Formula & Symmetry & System & Theory & Remark & Result & experimental value \\
\hline
trigonal Sn2HfSSe5 & P3m1, no. 156 & - & DFT-r2SCAN & - & conduction-band effective mass 0.41 m₀ & - \\
rhombohedral As2SSe2 & R-3m, no. 166 & - & rVV10 & - & theoretical energy band gap 0.27 eV & As2SSe2 (amorphous): optical gap 1.62 eV (298 K, glass; edge at 15% transmission, 0.178 cm thick (absorption about 8 cm-1), optical transmission) \\
cubic NbAu3Te4 & P-43m, no. 215 & - & DFT-PBEsol & doubtful & one-third of the trace of the high-frequency dielectric tensor 11.29; zero-frequency electronic refractive index (directional average) 3.360 & - \\
cubic Ga4YSr & F-43m, no. 216 & - & r²SCAN+D3(BJ) & - & density of electronic states g(E) within roughly 0.4 eV on either side of the Fermi level 0.445 states/eV per atom & - \\
tetragonal AgTi2 & I4/mmm, no. 139 & - & EAM (force field) & without LO-TO splitting & top zone-centre optical mode 242 cm⁻¹ & - \\
Mg3Cd2HgS6 & P3m1 & - & r²SCAN+SOC & - & E_f -1.15 eV per atom & - \\
1T-platinum disulphide & - & +3% biaxial strain in the (10-10) plane, other dimensions held & SevenNet-l3i5+D3(BJ) (machine-learned potential) & - & lowest zone-center optical phonon frequency (negative if imaginary) 229.5 cm⁻¹ & - \\
ZrTi5N6 & P-3m1 & - & PET-OMAD-S (machine-learned potential) & - & B0 265 GPa & - \\
tetragonal InIr2Ge & P4/mmm, no. 123 & - & DFT-HSE06 & - & B0 216 GPa & - \\
gamma-magnesium orthogermanate & - & +2.4% uniaxial strain along [001] & r²SCAN-L & - & average volume per atom 10.1 Å³/atom & unstrained Mg2GeO4 (Fd-3m): volume 10.01 Å³/atom (diffraction) \\
monoclinic RhNb & P2/m, no. 10 & - & DFT-r2SCAN & - & density of electronic states g(E) within roughly 0.2 eV on either side of the Fermi level 0.962 states/eV per atom & - \\
orthorhombic Mg3CdO4 & Cmmm, no. 65 & - & DFT (LDA) & doubtful & hole effective mass (harmonic mean over directions) 1.289 m₀ & - \\
orthorhombic Au5Ni & Cmmm, no. 65 & - & EAM (force field) & - & lowest zone-center optical phonon frequency (negative if imaginary) 69.45 cm⁻¹ & - \\
Ge5Sn & P3m1 & - & DFT-r2SCAN & - & density of electronic states g(E) within roughly 0.2 eV on either side of the Fermi level 0.033 states/eV per atom & - \\
rhombohedral AuIr3 & R-3m, no. 166 & +2% biaxial strain in the (0001) plane & DFT-r2SCAN & - & lowest zone-center optical phonon frequency (negative if imaginary) 62.24 cm⁻¹ & - \\
cubic CaTiF6 (calcium fluorotitanate) & Fm-3m, no. 225 & - & DFT-PBEsol & - & static k value 6.3 & - \\
Sr3SnSe4 & Cmmm & - & DFT-PBEsol & - & transverse wave speed cT in a polycrystalline solid 2.366 km s⁻¹; ΘD (elastic) 254.1 K & - \\
Heusler AlPd2Zr & - & +1% biaxial strain in the (001) plane & DFT-PBEsol & - & theoretical energy band gap 0.00 eV & unstrained AlPd2Zr (Heusler, Fm-3m): band gap 0 eV (a metal, no gap) \\
Ti2SSe2Te & P3m1 & - & DFT-r2SCAN & - & density of electronic states g(E) within roughly 0.2 eV on either side of the Fermi level 0.319 states/eV per atom & - \\
monoclinic Cd4CaSrSe6 & C2, no. 5 & - & DFT-PBEsol & - & G_Hill 27.58 GPa; Young's modulus (Voigt–Reuss–Hill average) 71.68 GPa; maximum zone-centre vibrational frequency of the computational cell 205.9 cm⁻¹; ν (Hill average) 0.300; longitudinal sound velocity vl (polycrystalline) 3.992 km s⁻¹; transverse wave speed cT in a polycrystalline solid 2.135 km s⁻¹ & - \\
orthorhombic Ti2PbO5 & Pmmn, no. 59 & at 6 GPa & optB88-vdW & - & average volume per atom 11.7 Å³/atom & - \\
orthorhombic Ir6Hf3MnMg2 & Immm, no. 71 & - & PET-OMat-S (machine-learned potential) & without LO-TO splitting & top zone-centre optical mode 310 cm⁻¹ & - \\
Cu2CdGeS2Te2 & C2 & - & DFT-r2SCAN & - & average volume per atom 23.9 Å³/atom & - \\
orthorhombic La4Se3O4 & Amm2, no. 38 & -2.4% biaxial strain in the (010) plane & AM05 & - & theoretical Eg^dir 1.046 eV & unstrained La4Se3O4 (Amm2): band gap 1.89 eV (diffuse reflectance) \\